Calculated properties

formula & space group & experiment & method & volume [Å³ per atom] \\
\hline
Sc$_3$Hf$_2$Co$_2$ & C2/m & - & DFT-r2SCAN & 19 \\
Rb2C2O4 & Pbam & volume = 16.09 Å³/atom (diffraction) & DFT-r2SCAN & 16 \\